Simulation summary

[r²SCAN] hexagonal Pt₂Te [P6₃/mmc, no. 194], Cᵢ defect: C–host binding energy for a single guest atom = -2.99 eV, volume occupied by a single inserted C atom = 16.2 Å3, C-induced change in net cell magnetic moment (one atom added) = 0.00 Bohr magnetons
[r2SCAN with the RPA's correction] tetragonal Al₂SiTe [I4̄2d, no. 122], neutral V_Te defect: RPA-corrected E_f(V_Te) = 4.09 eV
[r²SCAN] orthorhombic Ba₃Pd₆In₅ [Immm, no. 71]: atomic volume = 24.0 Å^3/atom
[r²SCAN] ZrSn2O6 [P-31m], neutral Zr vacancy, Zr-rich: formation energy = 18.36 eV
[r²SCAN] La4YIrSb2 [Pnma], no spin: atomic volume = 30.5 Å^3/atom
[r2SCAN+rVV10] K2ZrTe3 [P21/c]: atomic volume = 35.6 Å^3/atom
[r²SCAN] U3Pt5Si [Ima2]: atomic volume = 19.4 Å^3/atom
[r2SCAN+rVV10] cubic Tl₆CdBr₈ [Fm3̄m, no. 225], (100) surface (remark: from the mean of two faces 0.4 eV apart): E_vac − E_CBM (semilocal DFT) = 3.11 eV, ionization energy (IE) calculated with a semilocal XC functional = 5.61 eV
[r2SCAN+rVV10] K3SbSe3 [P213]: atomic volume = 32.7 Å^3/atom [measured: volume = 33.51 Å³/atom (diffraction)]
[r2SCAN+rVV10] SrIn3 [P63/mmc], (30-31) surface (remark: perhaps lowered by a distortion): γ_surf = 0.73 J/m2
[r2SCAN+rVV10] rhombohedral Cu₂Ni₃Se₈ [R3̄m, no. 166]: K_0 = 84 GPa
[HSE] monoclinic Li₂₃AgNb₈O₃₂ [Cm, no. 8]: computed energy gap = 4.19 eV
[r²SCAN] tetragonal Fe₄GaAl₃ [P4/mmm, no. 123]: net magnetic moment μ = 0.00 μB/atom
[GGA-PBEsol] rhombohedral Zr₄O [R3̄, no. 148], (101̄0) surface: work function φ = 3.15 eV
[r²SCAN] monoclinic YZr₃N₄ [C2/m, no. 12], (101) surface (remark: on (101), O next to Zr, H to N): r2SCAN energy of H₂O fragments coadsorbed on neighboring sites = -1.09 eV
[r²SCAN] CaSnSiO5 [C2/c]: net magnetic moment μ = 0.00 μB/atom
[rev-vdW-DF2] triclinic Sb₇(AsF₆)F₃₄ [P1̄, no. 2]: net magnetic moment μ = 0.00 μB/atom
[r²SCAN] Ag8Zn2In [C2/m]: calculated density = 9.78 g/cm3, signed distance to the hull of all other phases (positive above) = 14 meV atom⁻¹, E_coh = 2.59 eV atom⁻¹, D(E_F) = 0.25 per eV per atom
[r²SCAN] triclinic V₄₀C₁₆S [P1, no. 1], spin polarization neglected: computed energy gap = 0.00 eV
[r²SCAN] monoclinic mercury(I) nitrate (HgNO₃) [P2₁, no. 4], (102̄) surface: γ_surf = 0.13 J/m2
[the study of doping limits (r2SCAN, against HSE06's band edges)] tetragonal Ag₂MgSiS₄ [I4̄, no. 82]: p-type pinning energy relative to the VBM = 0.39 eV, n-type doping limit below the CBM = 1.40 eV
[r²SCAN] monoclinic ditungsten trinitride (W₂N₃) [Cm, no. 8], Pᵢ defect (remark: with the framework broken): P–host binding energy for a single guest atom = -3.11 eV
[r2SCAN+rVV10] triclinic K₂SiSe₃ [P1̄, no. 2]: enthalpy of formation = -1.13 eV atom⁻¹
[r²SCAN] Y5Ru2O12 [C2/m]: calculated density = 5.60 g/cm3, signed distance to the hull of all other phases (positive above) = -27 meV atom⁻¹, E_coh = 6.55 eV atom⁻¹
[HSE] triclinic K₂LiTa₆O₁₂(PO₄)₃ [P1, no. 1]: computed energy gap = 4.74 eV
[GGA-PBEsol] tetragonal Zr₄PdCd [P4/mmm, no. 123]: calculated density = 7.85 g/cm3, signed distance to the hull of all other phases (positive above) = 14 meV atom⁻¹, D(E_F) = 0.82 per eV per atom
[r²SCAN] triclinic Hf₇IrO₁₆ [P1, no. 1], (010) surface: γ_surf = 1.32 J/m2
[HSE] Cu2BeGeTe4 [I-4]: computed minimum vertical gap between the valence and conduction bands = 1.02 eV, computed band gap including spin-orbit coupling = 0.46 eV
[r²SCAN] orthorhombic Co₃FeO₈ [Immm, no. 71]: atomic volume = 8.6 Å^3/atom
[r2SCAN with independent particles and HSE06's gap, at long wavelengths] rhombohedral Cd₄ZnS₅ [R3m, no. 160], gap: HSE06, wavelength: 589, thickness: 500: index of refraction n(λ → ∞) at the independent-particle level = 2.29, long-wavelength birefringence in the independent-particle approximation = 0.018
[r²SCAN] cubic Sc₄In₃Al [Im3̄m, no. 229]: K_0 = 74 GPa
[r²SCAN] LaMgPdSi2 [P4/nmm]: γ (most stable face and termination) = 1.10 J/m2